DFT results

When ordered Ga0.5Al0.5N (Cm) is calculated with DFT (r2SCAN), the electron band mass is 0.24 mₑ.
We ran MACE-MPA-0+D3(BJ) (machine-learned potential) on AlNbN2Br2 (Pm) (+1% isotropic strain within the (100) plane) (remark: doubtful: it relaxed to a cell whose proportions differ from the given one's by over 8%) and found that its mean atomic volume is 19.1 Å3/atom.
We ran DFT (PBEsol) on CsRbGe2Br6 (Pm) and found that its electron band mass is 0.57 mₑ.
When NaBaZrBiO6 (P42/mmc) is calculated with DFT (PBE), the energy relative to the F-43m ordering is -0.350 meV atom⁻¹.
We ran PBEsol+U on tetragonal strontium titanate and found that its mean atomic volume is 12.1 Å3/atom. As measured, it has a volume of 11.84 Å³/atom (diffraction).
We ran DFT (PBE) on ordered CsBr0.5I0.5 (P4/mmm) and found that its E_form is -1.77 eV/atom.
We ran DFT (PBEsol) on cesium sodium indium chloride (Fm-3m) (+1.6% biaxial strain parallel to (001), zero out-of-plane strain) and found that its total (electronic + ionic) dielectric constant is 9.9.
When tetragonal BaTiO3 (P4mm) (at 7.5 GPa) is calculated with DFT (PBE), the lowest Γ-point phonon frequency excluding acoustic modes (imaginary reported as negative) is -108.0 cm-1.
We ran r2SCAN+rVV10 on InAl2 (I4/mmm) (external pressure of 8 GPa) and found that its DOS within ~0.2 eV of E_F is 0.385 states/eV per atom.
When rock salt lead selenide (Fm-3m) is calculated with GFN1-xTB (tight binding), the mean atomic volume is 26.0 Å3/atom. In experiments on it, the volume is 28.45 Å³/atom (120 K, diffraction).
When SrSc2Si2 (P4mm) is calculated with RPBE, the calculated direct band gap is 0.710 eV.
When BaCu2S2 (I4/mmm) (+2% uniaxial deformation along [100], cell otherwise fixed) is calculated with RPBE, the strain energy E_s is 2.592 meV atom⁻¹ and the σ_uniaxial (tensile > 0) is 2.124 GPa.
We ran revPBE on PdNi3 (C2/m) (+2.4% uniaxial deformation along [001], cell otherwise fixed) and found that its DOS within ~0.2 eV of E_F is 1.717 states/eV per atom, its spin polarization ratio near the Fermi energy is -80.80 % and its maximum atom-resolved spin moment is 0.753 μB.
When ordered In0.8Ga0.2Bi (R3m) (+0.75% isotropic strain within the (0001) plane) is calculated with DFT (PBE), the unit-cell parameter a is 4.828 angstrom, the length of lattice vector c is 58.37 angstrom, the density is 6.655 g/cm^3, the average nearest-neighbor distance ⟨d_NN⟩ is 2.923 angstrom, the distance from bismuth to the closest atom in its first coordination shell is 2.803 angstrom and the longest Bi bond length in the first coordination shell is 2.971 angstrom.
We ran RPBE on a two-dimensional structure of Hg2In2O5 and found that its ionization potential (IP) is 7.28 eV.
We ran PBE+D3(BJ) on a two-dimensional structure of gallium(II) sulfide and found that its ionization potential (IP) is 6.26 eV.
When ScSn2NbO6 (P4/mmm) is calculated with DFT (PBEsol), the calculated band gap E_g is 1.05 eV.
When LiScSTe (Pmm2) is calculated with PET-OMat-S (machine-learned potential), the bulk modulus B is 50 GPa.
When rutile hafnium oxide (+2.4% isotropic strain within the (001) plane) is calculated with DFT (LDA), the calculated band gap E_g is 3.68 eV. In the lab, unstrained HfO2 (monoclinic, P21/c) shows a band gap of 5.8 eV.
We ran PET-MAD-S 1.6 (machine-learned potential) on Zn7S4Se3 (R3m) (R3m order with 14% unlike pairs) and found that its E_form is -0.95 eV/atom.
We ran DFT (r2SCAN) on Sr2ZrSnO6 (Fm-3m) and found that its calculated direct band gap is 5.046 eV.
When AuMnP (P-62m) is calculated with DFT (PBEsol), the density is 10.34 g/cm^3, the average nearest-neighbor distance ⟨d_NN⟩ is 2.403 angstrom, the unit-cell parameter a is 6.742 angstrom, the length of lattice vector c is 3.460 angstrom and the average distance from the Au site to its 4 nearest neighbors is 2.514 angstrom.
When baddeleyite-type titanium dioxide is calculated with SevenNet-0 (machine-learned potential), the E_form is -3.03 eV/atom. When TiO2 (tetragonal (β)) is measured, the formation enthalpy is -938 kJ/mol (298 K).
When β-silicon nitride (+3% strain applied along the [11-20] axis) is calculated with DFT (LDA), the calculated band gap E_g is 4.18 eV. When unstrained Si3N4 (amorphous) is measured, the band gap is 5.0 eV (approximate value).